Task: estimate the r2SCAN meta-GGA result for Ni<sub>4</sub>GeSi (space group P4/mmm, No. 123).
Answer: volume 13 Å3/atom

Task: estimate the r2SCAN meta-GGA result for MgHfN2 (space group P3m1) (-1% biaxial strain in the (11-20) plane).
Answer: volume 12 Å3/atom

Task: estimate the rev-vdW-DF2 result for Ga2Te5 (space group Cmc21).
Answer: volume 32 Å3/atom

Task: estimate the HSE06 hybrid DFT result for InSn<sub>3</sub> (space group I-42d, No. 122).
Answer: volume 27 Å3/atom

Task: estimate the r2SCAN meta-GGA result for MgYPd (space group Pnma, No. 62).
Answer: volume 22 Å3/atom

Q: What does HSE06 hybrid DFT give for Hf2Pd3Au4 (space group C2/m) (+2.4% uniaxial strain along [010])?
A: The volume is 17 Å3/atom.

Q: What does GGA-PBEsol give for RuW<sub>3</sub>Ni<sub>2</sub>Cu<sub>2</sub>Al<sub>8</sub> (space group Fmmm, No. 69)?
A: The volume is 14 Å3/atom.

Q: What does GGA-PBEsol give for Ba2Sr2Se3Te (space group I4/mmm) (at 6 GPa)?
A: The volume is 31 Å3/atom.

Q: What does GGA-PBEsol give for Cu<sub>8</sub>Ge (space group I4/mmm, No. 139) (-1% biaxial strain in the (001) plane)?
A: The volume is 12 Å3/atom.

Task: estimate the r2SCAN+rVV10 result for Ni<sub>12</sub>AlP<sub>3</sub> (space group P4/mmm, No. 123).
Answer: volume 10 Å3/atom

Q: What does PET-OMAD-S (machine-learned potential) give for AgTiSnS<sub>4</sub> (space group Imma, No. 74)?
A: The volume is 21 Å3/atom.

Task: estimate the GGA-PBEsol result for Rb<sub>2</sub>Ag<sub>2</sub>HfTe<sub>4</sub> (space group C2/m, No. 12) (+2% biaxial strain in the (001) plane).
Answer: volume 31 Å3/atom

Task: estimate the GGA-PBEsol result for MnPd (space group P4/mmm, No. 123) (+3% biaxial strain in the (001) plane) (remark: not the ground state).
Answer: volume 14 Å3/atom
When unstrained MnPd (P4/mmm) is measured, the volume is 14.84 Å³/atom (diffraction).

Task: estimate the PET-MAD-S 1.6 (machine-learned potential) result for Pd<sub>2</sub>CoSn<sub>4</sub> (space group C2/m, No. 12) (-3% biaxial strain in the (001) plane).
Answer: volume 19 Å3/atom

Task: estimate the MACE-MPA-0 (machine-learned potential) result for CuScSeTe (space group R3m) (-3% uniaxial strain along [11-20]).
Answer: volume 27 Å3/atom

Q: What does r2SCAN meta-GGA give for In<sub>2</sub>B<sub>2</sub>PAsSb<sub>2</sub> (space group Amm2, No. 38)?
A: The volume is 22 Å3/atom.

Q: What does GGA-PBEsol give for dimanganese boride (space group I4/mcm, No. 140)?
A: The volume is 9 Å3/atom.
Experiment gives it a volume of 9.29 Å³/atom (diffraction).

Q: What does r2SCAN meta-GGA give for Ta<sub>8</sub>V<sub>3</sub>CrIr<sub>4</sub> (space group Pm-3m, No. 221)?
A: The volume is 16 Å3/atom.

Q: What does PET-OMAD-S (machine-learned potential) give for V<sub>2</sub>GaB (space group P6<sub>3</sub>/mmc, No. 194)?
A: The volume is 12 Å3/atom.

Task: estimate the r2SCAN meta-GGA result for LuAl<sub>2</sub>Ga<sub>6</sub> (space group P6/mmm, No. 191).
Answer: volume 18 Å3/atom

Task: estimate the GGA-PBEsol result for Fe<sub>2</sub>CoPd<sub>9</sub> (space group P4/mmm, No. 123).
Answer: volume 14 Å3/atom

Task: estimate the SevenNet-0 (machine-learned potential) result for Ga3Al2N2As3 (space group Cm).
Answer: volume 18 Å3/atom

Q: What does GGA-PBEsol give for Pd<sub>4</sub>AgAu<sub>2</sub> (space group C2/c, No. 15)?
A: The volume is 15 Å3/atom.

Task: estimate the MACE-MPA-0 (machine-learned potential) result for RbYbS<sub>2</sub> (space group P6<sub>3</sub>/mmc, No. 194) (remark: doubtful: it relaxed to a cell whose proportions differ from the given one's by over 8%).
Answer: volume 30 Å3/atom
As measured, RbYbS2 (R-3m) has a volume of 26.11 Å³/atom (293 K, diffraction).